First-principles data

monoclinic In2 Nb1 O8 Ta1 (P2), -1.5% (010) biaxial strain by PET-OMAD-S (machine-learned potential) → strain energy per atom 4.519 meV atom⁻¹, average in-plane stress (tensile positive) -4.003 GPa
Ta6NiPt3 (Amm2), +1.5% biaxial strain in the (100) plane by HSE06 hybrid DFT → calculated band gap 0.00 eV
hexagonal Al3 Pd2 Y1 (P6/mmm), +3% (10-10) biaxial strain by PBEsol+SOC → electronic density of states near the Fermi level (within about 0.2 eV) 0.418 states/eV per atom
trigonal Pb2 Se2 Sn1 Te1 (P-3m1), +3% (10-10) biaxial strain by r2SCAN meta-GGA → calculated band gap 0.16 eV
trigonal Ge2 Mg3 O8 Zn1 (P-3m1) by rigid-ion Morse (force field) → lowest optical phonon frequency at Γ (imaginary shown as negative) 28.30 cm-1
cubic Hg1 O6 Ra2 Se1 (Fm-3m) by HISS+SOC (remark: doubtful) → calculated minimum direct band gap 1.319 eV
monoclinic Hg1 Se2 Zn1 (Cm), +1% [001] uniaxial strain by GGA-PBEsol → lowest optical phonon frequency at Γ (imaginary shown as negative) 19.32 cm-1
orthorhombic C1 Nb2 Si1 (Pmm2), lattice parameters set to W₂CSi values by LAK → electronic density of states near the Fermi level (within about 0.2 eV) 0.586 states/eV per atom, avg. Fermi velocity v_F 3.307 10⁵ m/s
cubic Cu1 Ti3 (Pm-3n) by MACE-MPA-0 (machine-learned potential) → mean atomic volume 15.5 Å3/atom [experiment: Cu1 Ti3 (P4/mmm): volume 15.53 Å³/atom (diffraction)]
CdSnS2 (Amm2) by DFT-LDA → mean atomic volume 21.3 Å3/atom
orthorhombic B1 Ir1 (Pnma) by WC → electronic density of states near the Fermi level (within about 0.2 eV) 0.118 states/eV per atom
SrPH (R3m) by PET-OMat-S (machine-learned potential) (remark: without LO-TO splitting) → maximum zone-center phonon frequency (no LO-TO splitting) 2126 cm-1
trigonal La1 Pt1 Sb1 (P3m1) by revTPSS → electronic density of states near the Fermi level (within about 0.2 eV) 0.449 states/eV per atom, avg. Fermi velocity v_F 3.895 10⁵ m/s
HfZrSe2Te2 (Cm), +1.5% biaxial strain in the (100) plane by r²SCAN+D3(BJ) → strain energy per atom 3.959 meV atom⁻¹, average in-plane stress (tensile positive) 1.576 GPa
orthorhombic Ga2 Ge2 In2 Se3 Te3 (Amm2) by PET-MAD-S 1.6 (machine-learned potential) (remark: doubtful: the cell and its end members may not have kept one structure) → InGeGaTe₃–InGeGaSe₃ mixing energy (I4mm endmembers as reference) 16.86 meV atom⁻¹
Ti2ZrS4Se2 (P3m1) by HSE12 → calculated band gap 0.71 eV
rhombohedral Ag2 Br6 Ca1 Pb1 (R3), lattice parameters set to Na₂CaPbBr₆ values by HSE06 hybrid DFT (remark: without LO-TO splitting) → maximum zone-center phonon frequency (no LO-TO splitting) 164 cm-1
cubic Fe1 O1 Sr3 (Pm-3m) by GGA-PBEsol → net magnetization 0.47 μ_B/atom
Mg2Bi2O7 (C2/m) by r2SCAN meta-GGA → mean atomic volume 14.8 Å3/atom
trigonal As3 Ga1 In3 N1 (P3m1) by r²SCAN+SOC → electronic density of states near the Fermi level (within about 0.2 eV) 0.077 states/eV per atom
monoclinic Ni1 O6 Zn5 (C2/m), under +4.5% shear between [100] and [010] by HSE06 hybrid DFT → lowest optical phonon frequency at Γ (imaginary shown as negative) 131.2 cm-1
tetragonal Ba5 Sr1 Zn2 (I4/mmm) by PET-MAD-S 1.6 (machine-learned potential) → speed of sound (shear waves, polycrystal) 1.308 km/s, Debye temperature Θ_D from the average sound velocity 120.1 K
tetragonal Ag2 Ge1 Mg1 Se4 (I-4), +1.6% strain along [100], no Poisson relaxation by r2SCAN meta-GGA (remark: without LO-TO splitting) → maximum zone-center phonon frequency (no LO-TO splitting) 274 cm-1
AgBTe2 (Cc), at 4 GPa by r2SCAN meta-GGA (remark: doubtful: it relaxed to a cell whose proportions differ from the given one's by over 8%) → static ε_r 13.5
tetragonal Pt2 Si2 Ti1 Zr1 (P-4m2) by DFT-LDA → enthalpy of formation -1.01 eV/atom
V3Mo3Al2C4 (P3m1), on the lattice of Ta3Mo3Al2C4 by HSE06 hybrid DFT → electronic density of states near the Fermi level (within about 0.4 eV) 0.533 states/eV per atom
InAl3P2Sb2 (Cm), +2% biaxial strain in the (001) plane by GW (G0W0@r²SCAN) → calculated minimum direct band gap 1.849 eV
rhombohedral Cd1 O4 Sc2 (R3m), lattice parameters set to Sc₂ZnO₄ values by r2SCAN meta-GGA → mean nearest-neighbour (NN) spacing 2.021 Å, average distance from the Cd site to its 4 nearest neighbors 2.112 Å
BaGa2Se2Te2 (Cccm) by r²SCAN+SOC → CBM effective mass 0.35 m₀
tetragonal At4 Ca4 Cl3 F1 (I-42m) by HSE06+D3 → D_calc 5.061 g/cc, mean nearest-neighbour (NN) spacing 2.870 Å, lattice parameter a 6.236 Å, unit-cell parameter c 18.99 Å, mean nearest-neighbour (NN) distance of fluorine for a coordination number of 4 2.542 Å, mean nearest-neighbour (NN) distance of chlorine for a coordination number of 4 2.771 Å
orthorhombic Ga2 Ir1 Sc1 (Cmcm), at 4.5 GPa by GGA-PBEsol (remark: without LO-TO splitting) → maximum zone-center phonon frequency (no LO-TO splitting) 250 cm-1
tetragonal Mg2 Sc2 Zr1 (I4/mmm) by AM05 → electronic density of states near the Fermi level (within about 0.2 eV) 0.937 states/eV per atom